Relaxed structures from a DFT study of N on Si's site in Si (Fd-3m)

They can include metastable forms and reference structures, such as a clean host or a free molecule. Learned potentials proposed many of the starting structures, and made any amorphous part.

A periodic cell (NSi53, net moment 1 μB), relaxed in r2SCAN with forces of up to 0.36 eV/Å left:
54
Lattice="8.1665 -8.1665 0 8.1665 0 8.1665 0 -8.1665 8.1665" pbc="T T T"
Si 1.928 -0.545 1.704
Si 4.732 -3.351 2.042
Si 7.341 -5.961 2.167
Si 8.875 -10.139 3.285
Si 6.088 -7.477 3.421
Si 3.393 -4.752 3.39
Si 7.51 -8.839 4.706
Si 10.219 -6.129 4.703
Si 2.035 -3.393 4.745
Si 4.77 -0.654 4.745
Si 4.73 -6.104 4.78
Si 7.481 -3.35 4.779
Si 6.177 -10.231 6.069
Si 11.59 -10.21 6.098
Si 3.393 -7.519 6.124
Si 8.867 -7.486 6.086
Si 6.133 -4.754 6.116
Si 8.855 -13.032 6.175
Si 4.812 -8.875 7.422
Si 7.507 -6.127 7.448
Si 10.257 -3.433 7.421
Si 7.508 -11.589 7.46
Si 10.228 -8.847 7.45
Si 12.973 -6.13 7.46
Si 4.776 -3.397 7.476
Si 1.911 -6.424 7.597
Si 7.804 -0.538 7.59
N 0.963 -7.751 8.562
Si 11.516 -13.028 8.819
Si 6.089 -12.874 8.837
Si 3.398 -10.186 8.783
Si 8.868 -10.215 8.817
Si 14.405 -10.139 8.817
Si 6.143 -7.496 8.805
Si 11.595 -7.487 8.817
Si 8.877 -4.764 8.805
Si 10.222 -11.588 10.167
Si 7.505 -8.848 10.169
Si 12.967 -8.842 10.167
Si 4.789 -6.133 10.171
Si 10.228 -6.125 10.17
Si 7.516 -3.407 10.169
Si 11.519 -15.66 11.448
Si 14.322 -12.938 11.528
Si 11.609 -10.229 11.511
Si 8.877 -7.498 11.536
Si 8.853 -12.874 11.588
Si 6.131 -10.177 11.557
Si 12.963 -11.583 12.88
Si 10.251 -8.87 12.868
Si 7.512 -6.131 12.885
Si 11.612 -12.966 14.236
Si 14.413 -15.645 14.338
Si 8.899 -10.184 14.287

A periodic cell (NSi53, charge -1), relaxed in r2SCAN with forces of up to 0.29 eV/Å left:
54
Lattice="8.1665 -8.1665 0 8.1665 0 8.1665 0 -8.1665 8.1665" pbc="T T T"
Si 7.653 -6.274 1.821
Si 1.886 -0.521 1.822
Si 4.767 -3.4 2.04
Si 8.894 -10.159 3.346
Si 6.178 -7.437 3.345
Si 3.405 -4.763 3.411
Si 7.487 -8.847 4.721
Si 10.208 -6.125 4.721
Si 4.751 -6.13 4.777
Si 2.037 -3.418 4.777
Si 7.494 -3.386 4.772
Si 4.778 -0.671 4.773
Si 6.128 -10.202 6.112
Si 11.575 -10.21 6.127
Si 8.847 -7.486 6.104
Si 6.123 -4.757 6.127
Si 8.843 -12.998 6.193
Si 3.332 -7.486 6.193
Si 7.468 -11.579 7.479
Si 4.749 -8.864 7.479
Si 10.207 -8.842 7.477
Si 7.489 -6.126 7.477
Si 12.949 -6.108 7.479
Si 4.762 -3.404 7.496
Si 10.227 -3.389 7.478
Si 1.838 -6.321 7.663
Si 7.69 -0.484 7.652
Si 11.507 -12.99 8.843
Si 8.847 -10.217 8.841
Si 14.351 -10.149 8.836
Si 6.113 -7.485 8.841
Si 11.582 -7.484 8.842
Si 8.849 -4.753 8.842
N 8.846 -15.652 8.857
Si 6.171 -12.972 8.879
Si 3.358 -10.164 8.878
Si 10.201 -11.581 10.212
Si 7.484 -8.846 10.196
Si 12.95 -8.838 10.211
Si 4.748 -6.132 10.213
Si 10.212 -6.122 10.198
Si 7.494 -3.386 10.21
Si 11.518 -15.698 11.51
Si 8.802 -12.978 11.511
Si 14.292 -12.93 11.562
Si 6.126 -10.205 11.577
Si 11.571 -10.205 11.562
Si 8.848 -7.485 11.569
Si 12.931 -11.568 12.918
Si 10.211 -8.85 12.926
Si 7.482 -6.122 12.925
Si 11.567 -12.935 14.278
Si 14.362 -15.655 14.357
Si 8.848 -10.142 14.357

A periodic cell (NSi53, charge -1), relaxed in r2SCAN with forces of up to 0.29 eV/Å left:
54
Lattice="8.1665 -8.1665 0 8.1665 0 8.1665 0 -8.1665 8.1665" pbc="T T T"
Si 1.913 -0.549 1.739
Si 7.463 -6.082 2.062
Si 4.721 -3.352 2.088
Si 8.86 -10.128 3.338
Si 6.107 -7.404 3.439
Si 3.38 -4.739 3.452
Si 7.476 -8.818 4.74
Si 10.186 -6.107 4.74
Si 4.719 -6.103 4.829
Si 2.011 -3.394 4.808
Si 7.462 -3.355 4.828
Si 4.749 -0.648 4.806
Si 6.164 -10.221 6.123
Si 8.848 -7.481 6.13
Si 8.833 -13.033 6.243
Si 11.563 -10.204 6.16
Si 3.377 -7.509 6.171
Si 6.107 -4.746 6.175
Si 7.471 -11.597 7.527
Si 4.787 -8.873 7.472
Si 10.204 -8.835 7.515
Si 7.488 -6.123 7.503
Si 12.968 -6.106 7.524
Si 4.747 -3.396 7.537
Si 10.242 -3.42 7.472
Si 7.801 -0.547 7.635
Si 1.888 -6.445 7.651
N 0.976 -7.805 8.572
Si 3.385 -10.183 8.841
Si 11.485 -13.027 8.885
Si 6.098 -12.898 8.943
Si 8.846 -10.218 8.875
Si 14.383 -10.135 8.872
Si 6.121 -7.495 8.861
Si 11.589 -7.479 8.875
Si 8.861 -4.756 8.861
Si 10.186 -11.596 10.244
Si 7.483 -8.847 10.231
Si 12.971 -8.822 10.239
Si 4.763 -6.132 10.232
Si 10.216 -6.117 10.231
Si 7.497 -3.398 10.229
Si 11.488 -15.659 11.501
Si 8.771 -12.901 11.611
Si 14.302 -12.935 11.587
Si 6.103 -10.177 11.619
Si 11.591 -10.219 11.556
Si 8.859 -7.493 11.596
Si 12.941 -11.572 12.937
Si 10.236 -8.871 12.925
Si 7.489 -6.129 12.952
Si 11.59 -12.963 14.29
Si 8.877 -10.187 14.332
Si 14.394 -15.647 14.404

A periodic cell (NSi53, charge +1), relaxed in HSE06:
54
Lattice="8.1665 -8.1665 0 8.1665 0 8.1665 0 -8.1665 8.1665" pbc="T T T"
Si 7.663 -6.295 1.854
Si 1.871 -0.508 1.859
Si 4.763 -3.402 2.038
Si 8.828 -10.165 3.357
Si 6.169 -7.5 3.356
Si 3.404 -4.762 3.4
Si 7.482 -8.848 4.76
Si 4.771 -6.111 4.756
Si 10.213 -6.119 4.761
Si 2.054 -3.394 4.754
Si 7.476 -3.407 4.756
Si 4.758 -0.692 4.755
Si 6.125 -10.209 6.123
Si 11.566 -10.203 6.129
Si 8.848 -7.485 6.12
Si 6.13 -4.766 6.128
Si 8.822 -12.981 6.173
Si 3.352 -7.511 6.172
Si 7.488 -11.559 7.478
Si 4.773 -8.847 7.478
Si 10.207 -8.841 7.48
Si 7.49 -6.127 7.48
Si 12.925 -6.122 7.479
Si 4.765 -3.402 7.47
Si 10.209 -3.41 7.478
Si 7.656 -0.508 7.648
Si 1.868 -6.297 7.654
N 8.849 -15.653 8.85
Si 6.175 -12.974 8.821
Si 3.356 -10.16 8.819
Si 8.851 -10.205 8.848
Si 6.126 -7.483 8.848
Si 11.57 -7.487 8.849
Si 8.845 -4.764 8.848
Si 11.524 -12.975 8.874
Si 14.335 -10.164 8.873
Si 10.212 -11.558 10.207
Si 7.487 -8.845 10.199
Si 12.923 -8.848 10.209
Si 4.774 -6.121 10.208
Si 10.209 -6.125 10.201
Si 7.483 -3.411 10.207
Si 11.527 -15.634 11.523
Si 8.866 -12.971 11.522
Si 14.286 -12.924 11.577
Si 6.125 -10.208 11.566
Si 11.575 -10.213 11.576
Si 8.847 -7.485 11.567
Si 12.931 -11.568 12.931
Si 10.21 -8.847 12.914
Si 7.486 -6.122 12.914
Si 14.34 -15.625 14.335
Si 11.572 -12.928 14.291
Si 8.874 -10.156 14.338

A periodic cell (NSi53, net moment 1 μB), relaxed in HSE06 with forces of up to 0.12 eV/Å left:
54
Lattice="8.1665 -8.1665 0 8.1665 0 8.1665 0 -8.1665 8.1665" pbc="T T T"
Si 1.889 -0.527 1.727
Si 4.704 -3.339 2.081
Si 7.354 -5.985 2.163
Si 8.851 -10.131 3.322
Si 3.364 -4.74 3.428
Si 6.066 -7.457 3.454
Si 7.482 -8.83 4.736
Si 10.193 -6.117 4.736
Si 4.704 -6.088 4.816
Si 2.008 -3.385 4.787
Si 7.449 -3.339 4.817
Si 4.742 -0.642 4.788
Si 6.15 -10.218 6.106
Si 11.558 -10.197 6.139
Si 8.839 -7.476 6.119
Si 8.823 -13.026 6.217
Si 3.366 -7.508 6.162
Si 6.107 -4.745 6.157
Si 7.478 -11.579 7.498
Si 4.782 -8.865 7.458
Si 10.197 -8.833 7.49
Si 7.483 -6.119 7.488
Si 12.947 -6.116 7.498
Si 4.747 -3.387 7.51
Si 10.229 -3.421 7.457
Si 1.876 -6.423 7.644
Si 7.791 -0.517 7.639
N 0.941 -7.749 8.597
Si 3.368 -10.174 8.818
Si 6.111 -7.485 8.845
Si 8.847 -4.748 8.845
Si 11.487 -13.018 8.858
Si 6.064 -12.865 8.879
Si 8.84 -10.205 8.856
Si 14.378 -10.129 8.852
Si 11.571 -7.477 8.857
Si 10.195 -11.579 10.207
Si 7.477 -8.836 10.207
Si 12.946 -8.832 10.206
Si 4.757 -6.122 10.211
Si 10.2 -6.114 10.207
Si 7.485 -3.392 10.21
Si 11.489 -15.652 11.485
Si 11.581 -10.216 11.549
Si 8.82 -12.866 11.623
Si 14.292 -12.929 11.565
Si 6.1 -10.164 11.597
Si 8.849 -7.486 11.577
Si 12.935 -11.571 12.918
Si 10.225 -8.86 12.908
Si 7.482 -6.12 12.924
Si 11.584 -12.956 14.273
Si 8.873 -10.171 14.327
Si 14.39 -15.632 14.381

A periodic cell (NSi53, charge -1), relaxed in HSE06 with forces of up to 0.16 eV/Å left:
54
Lattice="8.1665 -8.1665 0 8.1665 0 8.1665 0 -8.1665 8.1665" pbc="T T T"
Si 1.9 -0.541 1.718
Si 7.477 -6.095 2.023
Si 4.706 -3.338 2.078
Si 8.856 -10.119 3.326
Si 6.101 -7.383 3.422
Si 3.365 -4.731 3.438
Si 7.465 -8.807 4.719
Si 10.17 -6.099 4.719
Si 4.704 -6.095 4.814
Si 1.995 -3.388 4.799
Si 7.453 -3.336 4.816
Si 4.743 -0.631 4.798
Si 6.153 -10.209 6.105
Si 11.557 -10.198 6.143
Si 8.838 -7.474 6.114
Si 8.819 -13.028 6.239
Si 3.36 -7.492 6.162
Si 6.096 -4.734 6.156
Si 7.452 -11.589 7.514
Si 4.773 -8.862 7.455
Si 10.195 -8.83 7.497
Si 7.477 -6.113 7.484
Si 12.963 -6.091 7.515
Si 4.74 -3.386 7.527
Si 10.229 -3.415 7.454
Si 1.872 -6.434 7.649
Si 7.804 -0.523 7.639
N 1.002 -7.817 8.546
Si 3.37 -10.175 8.826
Si 6.107 -7.483 8.845
Si 8.847 -4.746 8.846
Si 11.469 -13.018 8.864
Si 6.089 -12.888 8.944
Si 8.835 -10.214 8.858
Si 14.375 -10.117 8.855
Si 11.58 -7.472 8.857
Si 10.173 -11.593 10.231
Si 7.472 -8.838 10.21
Si 12.963 -8.808 10.227
Si 4.746 -6.123 10.216
Si 10.204 -6.11 10.211
Si 7.484 -3.385 10.214
Si 11.474 -15.659 11.489
Si 11.578 -10.209 11.54
Si 8.747 -12.894 11.594
Si 14.287 -12.925 11.569
Si 6.092 -10.162 11.607
Si 8.844 -7.481 11.579
Si 12.928 -11.563 12.922
Si 10.224 -8.857 12.909
Si 7.476 -6.116 12.935
Si 11.578 -12.961 14.273
Si 8.863 -10.167 14.326
Si 14.392 -15.633 14.401

A periodic cell (NSi53, charge -1, net moment 2 μB), relaxed in HSE06 with forces of up to 0.20 eV/Å left:
54
Lattice="8.1665 -8.1665 0 8.1665 0 8.1665 0 -8.1665 8.1665" pbc="T T T"
Si 7.804 -6.249 1.868
Si 1.913 -0.366 1.868
Si 4.746 -3.421 2.001
Si 8.896 -10.113 3.334
Si 6.222 -7.437 3.336
Si 3.408 -4.76 3.423
Si 7.496 -8.838 4.748
Si 7.461 -3.451 4.715
Si 4.714 -0.705 4.716
Si 4.749 -6.151 4.778
Si 10.245 -6.088 4.786
Si 2.015 -3.419 4.776
Si 6.145 -10.184 6.147
Si 11.551 -10.218 6.129
Si 8.86 -7.472 6.124
Si 6.115 -4.78 6.131
Si 8.843 -13.017 6.253
Si 3.313 -7.487 6.254
Si 7.405 -0.766 7.354
Si 7.477 -11.568 7.502
Si 4.759 -8.856 7.503
Si 10.209 -8.84 7.49
Si 7.493 -6.124 7.491
Si 12.969 -6.121 7.49
Si 4.734 -3.43 7.481
Si 10.214 -3.366 7.49
Si 1.874 -6.288 7.794
Si 14.282 -10.217 8.839
Si 11.585 -7.477 8.85
Si 8.856 -4.748 8.85
Si 6.222 -13.008 8.886
Si 11.548 -12.949 8.877
Si 8.854 -10.207 8.867
Si 3.323 -10.114 8.89
Si 6.122 -7.477 8.867
N 9.147 -15.351 9.164
Si 10.239 -11.537 10.236
Si 7.486 -8.844 10.22
Si 12.971 -8.82 10.206
Si 4.791 -6.093 10.236
Si 10.215 -6.118 10.209
Si 7.512 -3.363 10.205
Si 6.101 -10.231 11.55
Si 11.544 -15.622 11.55
Si 8.879 -12.953 11.55
Si 14.333 -12.892 11.59
Si 11.607 -10.165 11.59
Si 8.852 -7.479 11.586
Si 12.956 -11.543 12.944
Si 10.214 -8.837 12.949
Si 7.495 -6.118 12.949
Si 14.251 -15.669 14.243
Si 8.833 -10.251 14.242
Si 11.605 -12.897 14.334

A periodic cell (NSi53, charge -1), relaxed in HSE06 with forces of up to 0.19 eV/Å left:
54
Lattice="8.1665 -8.1665 0 8.1665 0 8.1665 0 -8.1665 8.1665" pbc="T T T"
Si 7.827 -6.247 1.908
Si 1.918 -0.342 1.907
Si 4.748 -3.418 2.009
Si 8.86 -10.12 3.322
Si 6.214 -7.471 3.323
Si 3.402 -4.765 3.412
Si 7.489 -8.843 4.749
Si 7.46 -3.43 4.719
Si 4.734 -0.707 4.719
Si 4.747 -6.159 4.759
Si 10.246 -6.086 4.782
Si 2.009 -3.42 4.758
Si 6.136 -10.197 6.132
Si 11.548 -10.226 6.109
Si 8.86 -7.472 6.113
Si 6.107 -4.784 6.109
Si 8.837 -13.024 6.237
Si 3.308 -7.495 6.237
Si 7.488 -11.567 7.489
Si 4.764 -8.845 7.489
Si 10.212 -8.842 7.477
Si 7.49 -6.12 7.477
Si 12.971 -6.142 7.477
Si 4.722 -3.443 7.464
Si 10.19 -3.363 7.478
Si 7.492 -0.674 7.489
Si 1.903 -6.263 7.829
Si 14.271 -10.228 8.774
Si 11.582 -7.481 8.848
Si 8.851 -4.752 8.848
Si 6.228 -13.012 8.855
Si 11.562 -12.935 8.873
Si 8.86 -10.206 8.858
Si 3.319 -10.106 8.854
Si 6.126 -7.473 8.858
N 9.242 -15.257 9.263
Si 10.24 -11.539 10.233
Si 12.961 -8.851 10.182
Si 7.492 -8.84 10.209
Si 4.791 -6.093 10.232
Si 10.207 -6.126 10.206
Si 7.481 -3.372 10.181
Si 6.107 -10.225 11.538
Si 11.562 -15.623 11.56
Si 8.877 -12.936 11.56
Si 14.331 -12.907 11.595
Si 11.593 -10.167 11.595
Si 8.85 -7.481 11.593
Si 12.942 -11.557 12.937
Si 10.184 -8.859 12.965
Si 7.471 -6.148 12.966
Si 14.277 -15.733 14.284
Si 11.596 -12.903 14.338
Si 8.768 -10.221 14.285

A periodic cell (NSi53, charge +1), relaxed in DD-RSH-CAM with forces of up to 0.16 eV/Å left:
54
Lattice="8.1665 -8.1665 0 8.1665 0 8.1665 0 -8.1665 8.1665" pbc="T T T"
Si 7.663 -6.295 1.854
Si 1.871 -0.508 1.859
Si 4.763 -3.402 2.038
Si 8.828 -10.165 3.357
Si 6.169 -7.5 3.356
Si 3.404 -4.762 3.4
Si 7.482 -8.848 4.76
Si 4.771 -6.111 4.756
Si 10.213 -6.119 4.761
Si 2.054 -3.394 4.754
Si 7.476 -3.407 4.756
Si 4.758 -0.692 4.755
Si 6.125 -10.209 6.123
Si 11.566 -10.203 6.129
Si 8.848 -7.485 6.12
Si 6.13 -4.766 6.128
Si 8.822 -12.981 6.173
Si 3.352 -7.511 6.172
Si 7.488 -11.559 7.478
Si 4.773 -8.847 7.478
Si 10.207 -8.841 7.48
Si 7.49 -6.127 7.48
Si 12.925 -6.122 7.479
Si 4.765 -3.402 7.47
Si 10.209 -3.41 7.478
Si 7.656 -0.508 7.648
Si 1.868 -6.297 7.654
N 8.849 -15.653 8.85
Si 6.175 -12.974 8.821
Si 3.356 -10.16 8.819
Si 8.851 -10.205 8.848
Si 6.126 -7.483 8.848
Si 11.57 -7.487 8.849
Si 8.845 -4.764 8.848
Si 11.524 -12.975 8.874
Si 14.335 -10.164 8.873
Si 10.212 -11.558 10.207
Si 7.487 -8.845 10.199
Si 12.923 -8.848 10.209
Si 4.774 -6.121 10.208
Si 10.209 -6.125 10.201
Si 7.483 -3.411 10.207
Si 11.527 -15.634 11.523
Si 8.866 -12.971 11.522
Si 14.286 -12.924 11.577
Si 6.125 -10.208 11.566
Si 11.575 -10.213 11.576
Si 8.847 -7.485 11.567
Si 12.931 -11.568 12.931
Si 10.21 -8.847 12.914
Si 7.486 -6.122 12.914
Si 14.34 -15.625 14.335
Si 11.572 -12.928 14.291
Si 8.874 -10.156 14.338

A periodic cell (NSi53, net moment 1 μB), relaxed in DD-RSH-CAM with forces of up to 0.22 eV/Å left:
54
Lattice="8.1665 -8.1665 0 8.1665 0 8.1665 0 -8.1665 8.1665" pbc="T T T"
Si 1.885 -0.522 1.724
Si 4.705 -3.34 2.081
Si 7.357 -5.989 2.16
Si 8.854 -10.129 3.32
Si 3.363 -4.74 3.429
Si 6.067 -7.46 3.453
Si 7.483 -8.832 4.735
Si 10.194 -6.119 4.735
Si 4.704 -6.088 4.815
Si 2.006 -3.384 4.788
Si 7.448 -3.339 4.816
Si 4.742 -0.64 4.789
Si 6.15 -10.218 6.106
Si 11.559 -10.198 6.139
Si 8.839 -7.477 6.118
Si 8.824 -13.029 6.218
Si 3.363 -7.506 6.164
Si 6.107 -4.745 6.158
Si 7.48 -11.579 7.496
Si 4.781 -8.865 7.458
Si 10.198 -8.833 7.489
Si 7.483 -6.119 7.488
Si 12.948 -6.117 7.497
Si 4.747 -3.387 7.511
Si 10.23 -3.42 7.457
Si 1.871 -6.424 7.647
Si 7.793 -0.512 7.643
N 0.935 -7.742 8.602
Si 3.366 -10.172 8.822
Si 6.11 -7.485 8.845
Si 8.848 -4.747 8.845
Si 11.485 -13.021 8.857
Si 6.067 -12.867 8.878
Si 8.84 -10.205 8.856
Si 14.38 -10.127 8.851
Si 11.571 -7.477 8.857
Si 10.197 -11.579 10.205
Si 7.477 -8.836 10.207
Si 12.946 -8.834 10.205
Si 4.756 -6.123 10.211
Si 10.199 -6.114 10.206
Si 7.485 -3.392 10.21
Si 11.488 -15.656 11.483
Si 11.581 -10.216 11.55
Si 8.822 -12.867 11.621
Si 14.292 -12.929 11.564
Si 6.099 -10.163 11.598
Si 8.849 -7.487 11.577
Si 12.936 -11.572 12.917
Si 10.224 -8.86 12.909
Si 7.482 -6.12 12.923
Si 11.584 -12.956 14.273
Si 8.871 -10.169 14.33
Si 14.393 -15.633 14.382

A periodic cell (NSi53, charge -1), relaxed in DD-RSH-CAM with forces of up to 0.24 eV/Å left:
54
Lattice="8.1665 -8.1665 0 8.1665 0 8.1665 0 -8.1665 8.1665" pbc="T T T"
Si 1.894 -0.534 1.716
Si 7.478 -6.097 2.024
Si 4.708 -3.34 2.078
Si 8.861 -10.118 3.324
Si 6.101 -7.388 3.422
Si 3.363 -4.731 3.439
Si 7.468 -8.81 4.718
Si 10.173 -6.102 4.718
Si 4.704 -6.095 4.814
Si 1.994 -3.388 4.8
Si 7.453 -3.336 4.815
Si 4.743 -0.629 4.799
Si 6.152 -10.208 6.105
Si 11.558 -10.198 6.143
Si 8.838 -7.475 6.115
Si 8.822 -13.031 6.239
Si 3.357 -7.489 6.165
Si 6.096 -4.734 6.157
Si 7.455 -11.589 7.51
Si 4.771 -8.862 7.455
Si 10.195 -8.831 7.496
Si 7.477 -6.113 7.484
Si 12.963 -6.094 7.511
Si 4.74 -3.386 7.528
Si 10.229 -3.413 7.454
Si 7.806 -0.517 7.643
Si 1.866 -6.436 7.653
N 0.993 -7.808 8.555
Si 3.367 -10.173 8.831
Si 6.105 -7.483 8.845
Si 8.847 -4.745 8.846
Si 11.469 -13.022 8.861
Si 6.091 -12.89 8.939
Si 8.836 -10.214 8.858
Si 14.379 -10.116 8.851
Si 11.58 -7.472 8.857
Si 10.177 -11.593 10.228
Si 7.472 -8.838 10.21
Si 12.963 -8.811 10.224
Si 4.745 -6.124 10.217
Si 10.204 -6.11 10.21
Si 7.485 -3.383 10.214
Si 11.473 -15.665 11.487
Si 11.578 -10.209 11.541
Si 8.752 -12.894 11.594
Si 14.288 -12.926 11.567
Si 6.091 -10.16 11.607
Si 8.844 -7.481 11.58
Si 12.929 -11.564 12.92
Si 10.224 -8.857 12.91
Si 7.476 -6.116 12.934
Si 11.578 -12.96 14.273
Si 8.86 -10.164 14.329
Si 14.395 -15.637 14.401

A periodic cell (NSi53, charge -1, net moment 2 μB), relaxed in DD-RSH-CAM with forces of up to 0.22 eV/Å left:
54
Lattice="8.1665 -8.1665 0 8.1665 0 8.1665 0 -8.1665 8.1665" pbc="T T T"
Si 7.81 -6.251 1.864
Si 1.91 -0.36 1.864
Si 4.748 -3.418 2
Si 8.892 -10.109 3.33
Si 6.225 -7.44 3.332
Si 3.411 -4.757 3.422
Si 7.497 -8.837 4.748
Si 7.463 -3.45 4.717
Si 4.716 -0.703 4.717
Si 4.75 -6.153 4.773
Si 10.245 -6.089 4.784
Si 2.013 -3.417 4.772
Si 6.145 -10.186 6.148
Si 11.553 -10.222 6.127
Si 8.861 -7.471 6.126
Si 6.111 -4.779 6.127
Si 8.844 -13.016 6.254
Si 3.315 -7.487 6.255
Si 7.399 -0.772 7.352
Si 7.478 -11.571 7.505
Si 4.758 -8.855 7.506
Si 10.212 -8.842 7.488
Si 7.49 -6.12 7.489
Si 12.969 -6.12 7.492
Si 4.735 -3.43 7.482
Si 10.214 -3.366 7.494
Si 1.876 -6.286 7.801
Si 14.279 -10.221 8.841
Si 6.224 -13.01 8.89
Si 11.549 -12.948 8.876
Si 8.856 -10.207 8.866
Si 3.321 -10.112 8.894
Si 6.123 -7.475 8.867
Si 11.584 -7.477 8.85
Si 8.856 -4.75 8.851
N 9.149 -15.349 9.163
Si 10.241 -11.538 10.236
Si 7.484 -8.847 10.218
Si 12.969 -8.82 10.205
Si 4.79 -6.091 10.236
Si 10.217 -6.116 10.21
Si 7.512 -3.365 10.205
Si 11.546 -15.625 11.549
Si 8.877 -12.952 11.55
Si 14.335 -12.895 11.592
Si 6.1 -10.232 11.552
Si 11.605 -10.163 11.593
Si 8.851 -7.479 11.583
Si 12.955 -11.544 12.943
Si 10.21 -8.835 12.952
Si 7.497 -6.121 12.952
Si 14.248 -15.668 14.244
Si 8.834 -10.254 14.243
Si 11.603 -12.898 14.335

A periodic cell (NSi53, charge -1), relaxed in DD-RSH-CAM with forces of up to 0.20 eV/Å left:
54
Lattice="8.1665 -8.1665 0 8.1665 0 8.1665 0 -8.1665 8.1665" pbc="T T T"
Si 7.833 -6.255 1.892
Si 1.91 -0.336 1.891
Si 4.752 -3.415 2.008
Si 8.868 -10.116 3.318
Si 6.218 -7.464 3.32
Si 3.406 -4.761 3.411
Si 7.492 -8.842 4.744
Si 7.458 -3.43 4.721
Si 4.733 -0.708 4.72
Si 4.748 -6.156 4.758
Si 10.244 -6.087 4.78
Si 2.01 -3.42 4.758
Si 6.14 -10.193 6.133
Si 11.546 -10.225 6.112
Si 8.859 -7.473 6.113
Si 6.108 -4.785 6.112
Si 8.841 -13.024 6.243
Si 3.309 -7.49 6.243
Si 7.487 -11.567 7.491
Si 4.764 -8.846 7.491
Si 10.213 -8.838 7.479
Si 7.494 -6.119 7.478
Si 12.97 -6.135 7.481
Si 4.717 -3.448 7.463
Si 10.197 -3.364 7.481
Si 7.474 -0.691 7.48
Si 1.896 -6.27 7.835
Si 14.263 -10.236 8.785
Si 11.584 -7.48 8.85
Si 6.232 -13.014 8.861
Si 11.557 -12.94 8.876
Si 8.86 -10.204 8.857
Si 3.318 -10.103 8.861
Si 6.127 -7.472 8.857
Si 8.852 -4.749 8.85
N 9.221 -15.279 9.236
Si 10.237 -11.539 10.234
Si 7.493 -8.839 10.21
Si 12.961 -8.849 10.187
Si 4.791 -6.096 10.234
Si 10.21 -6.123 10.206
Si 7.483 -3.373 10.187
Si 6.109 -10.223 11.541
Si 11.556 -15.629 11.557
Si 8.872 -12.941 11.557
Si 14.331 -12.908 11.597
Si 11.592 -10.167 11.597
Si 8.852 -7.479 11.592
Si 12.945 -11.553 12.938
Si 10.188 -8.854 12.966
Si 7.477 -6.144 12.966
Si 14.276 -15.721 14.284
Si 11.597 -12.902 14.334
Si 8.78 -10.222 14.286

A periodic cell (NSi53, net moment 1 μB), relaxed in HSE06 with forces of up to 0.17 eV/Å left:
54
Lattice="8.1665 -8.1665 0 8.1665 0 8.1665 0 -8.1665 8.1665" pbc="T T T"
Si 7.802 -6.271 1.882
Si 1.898 -0.374 1.886
Si 4.737 -3.428 1.998
Si 8.849 -10.135 3.328
Si 6.203 -7.482 3.325
Si 3.396 -4.779 3.397
Si 7.48 -8.85 4.743
Si 4.745 -6.158 4.75
Si 7.441 -3.461 4.696
Si 2.013 -3.427 4.744
Si 4.706 -0.731 4.696
Si 10.233 -6.101 4.775
Si 6.132 -10.203 6.125
Si 11.537 -10.232 6.11
Si 8.851 -7.485 6.108
Si 6.106 -4.797 6.111
Si 8.827 -13.022 6.222
Si 3.312 -7.51 6.219
Si 7.354 -0.814 7.336
Si 4.708 -3.459 7.449
Si 7.479 -11.572 7.478
Si 4.762 -8.853 7.477
Si 10.2 -8.85 7.471
Si 7.483 -6.136 7.47
Si 12.949 -6.144 7.472
Si 10.19 -3.392 7.471
Si 1.881 -6.286 7.789
Si 6.217 -13.017 8.835
Si 14.242 -10.26 8.824
Si 8.854 -10.218 8.848
Si 3.318 -10.123 8.831
Si 11.574 -7.495 8.839
Si 8.839 -4.766 8.838
Si 11.542 -12.958 8.876
Si 6.117 -7.483 8.851
N 9.134 -15.369 9.146
Si 10.229 -11.548 10.222
Si 7.48 -8.855 10.191
Si 12.946 -8.849 10.187
Si 4.783 -6.104 10.221
Si 10.199 -6.136 10.188
Si 7.485 -3.39 10.186
Si 11.545 -15.626 11.543
Si 8.877 -12.957 11.541
Si 6.101 -10.236 11.525
Si 14.321 -12.914 11.584
Si 11.591 -10.183 11.585
Si 8.84 -7.494 11.566
Si 12.941 -11.563 12.928
Si 10.189 -8.853 12.931
Si 7.482 -6.143 12.934
Si 14.238 -15.689 14.227
Si 8.816 -10.265 14.228
Si 11.593 -12.912 14.319

A periodic cell (NSi53, net moment 1 μB), relaxed in DD-RSH-CAM with forces of up to 0.20 eV/Å left:
54
Lattice="8.1665 -8.1665 0 8.1665 0 8.1665 0 -8.1665 8.1665" pbc="T T T"
Si 7.807 -6.276 1.873
Si 1.893 -0.369 1.877
Si 4.737 -3.428 1.996
Si 8.852 -10.132 3.325
Si 6.205 -7.479 3.323
Si 3.398 -4.779 3.399
Si 7.481 -8.849 4.741
Si 4.745 -6.159 4.749
Si 7.439 -3.462 4.695
Si 2.012 -3.427 4.743
Si 4.706 -0.733 4.696
Si 10.234 -6.1 4.774
Si 6.133 -10.202 6.125
Si 11.536 -10.233 6.111
Si 8.851 -7.485 6.108
Si 6.106 -4.797 6.111
Si 8.828 -13.024 6.225
Si 3.309 -7.509 6.223
Si 7.357 -0.811 7.342
Si 4.707 -3.461 7.449
Si 7.479 -11.571 7.477
Si 4.762 -8.853 7.477
Si 10.2 -8.849 7.47
Si 7.483 -6.136 7.47
Si 12.949 -6.143 7.474
Si 10.191 -3.391 7.472
Si 1.875 -6.292 7.793
Si 6.22 -13.018 8.837
Si 14.241 -10.26 8.828
Si 8.854 -10.218 8.849
Si 3.317 -10.121 8.833
Si 11.573 -7.495 8.839
Si 8.84 -4.766 8.839
Si 11.539 -12.96 8.878
Si 6.117 -7.482 8.851
N 9.126 -15.377 9.136
Si 10.229 -11.547 10.223
Si 7.481 -8.855 10.19
Si 12.945 -8.847 10.188
Si 4.784 -6.103 10.222
Si 10.2 -6.135 10.189
Si 7.487 -3.391 10.187
Si 11.543 -15.627 11.541
Si 8.876 -12.959 11.539
Si 6.101 -10.236 11.525
Si 14.322 -12.913 11.586
Si 11.591 -10.182 11.586
Si 8.84 -7.494 11.566
Si 12.941 -11.562 12.929
Si 10.19 -8.851 12.931
Si 7.484 -6.142 12.935
Si 14.239 -15.687 14.229
Si 8.818 -10.263 14.229
Si 11.594 -12.912 14.32
